With DD-r2SCANH with spin-orbit coupling, we obtain for SrIF (space group Pnma, no. 62) a calculated band gap of 6.49 eV.
With band alignment in G0W0 (on r2SCAN's bands), we obtain for the (1 0 0) surface of LiInO2 (lithium indium oxide) (space group I41/amd, no. 141) an ionisation energy by G0W0 of 6.90 eV and an electron affinity by G0W0 at the most stable face of 2.90 eV.
With HSE, we obtain for ilmenite NaSbO3 (space group R-3) a calculated band gap of 4.69 eV. In experiments on it, the band gap is 3.6 eV (ilmenite).
Calculations on Sc2GaAlO6 (scandium gallium aluminum oxide) (space group P-6m2, no. 187) with r2SCAN+rVV10 yield a density of 4.42 g/cm³, an energy above competing phases of 22 meV/atom and a cohesive energy of 6.55 eV/atom.
With r²SCAN, we obtain for Rb2Mo2O7 (rubidium molybdenum oxide) (space group C2/c, no. 15) an electron self-trapping energy of 0.72 eV, a depth of the self-trapped electron's level of 1.83 eV and a depth of the level of an electron self-trapped on Mo of 1.83 eV.
With r²SCAN, we obtain for WB4 (tungsten boride) (space group P63/mmc, no. 194) a calculated band gap of 0.00 eV.
With r2SCAN+rVV10, we obtain for zinc-blende BP a volume of 11.6 Å³/atom. In experiments on it, the volume is 11.68 Å³/atom (diffraction).
Calculations on cubic BN, doped with 10^19.65 cm⁻³ Be, grown at 1700 °C with anion share 1 with r2SCAN (remark: in holes, at the solubility limit) yield a log10 of the doping limit per cm³ of 19.56.
With DD-r2SCANH with spin-orbit coupling, we obtain for CaAl2ThO6 (space group R32) an excess of the least direct gap over the band gap by DD-r2SCANH of 0.00 eV.
Calculations on Eu2(CN2)F2 (space group P-3m1, no. 164) with r²SCAN yield a density of 5.48 g/cm³, an energy above competing phases of 2 meV/atom and a cohesive energy of 5.62 eV/atom.
Calculations on antiperovskite Ni3CdN(1 0 0) surface (ISPIN = 1) with GGA-PBE yield a surface energy of 1.20 J/m2.
With r²SCAN, we obtain for the (0001) surface of Ga2Ti4N3 (space group R-3m) a barrier to splitting gaseous H2 in r2SCAN of 0.51 eV, a transition-state energy for splitting H2 in r2SCAN of 0.51 eV and an energy of H2's fragments side by side in r2SCAN of -0.71 eV.
Calculations on Rb2ZrO2S (space group Cmcm, no. 63) with r²SCAN yield a magnetic moment of 0.00 μB/atom.
With PET-MAD, by classical dynamics, we obtain for Na4BaO3 (sodium barium oxide) (space group C2/m, no. 12) (element: Na, temperature: 600, vacancies: 2) a log10 of Na's tracer diffusion coefficient (or its upper limit) at 600 K with 2% of its sites empty, in dynamics under a universal potential of -5.70 cm²/s, a log10 of Na's ionic conductivity (or its upper limit) at 600 K with 2% of its sites empty, in dynamics under a universal potential of -0.23 S/cm and an activation energy of Na's diffusion with 2% of its sites empty, in dynamics under a universal potential of 0.25 eV.
Calculations on the (112) surface of ThGa2 (space group I41/amd) with r2SCAN+rVV10 yield a surface energy of 1.43 J/m2.
Calculations on ScMg2Al20 (space group Amm2) with r²SCAN yield a volume of 16.6 Å³/atom.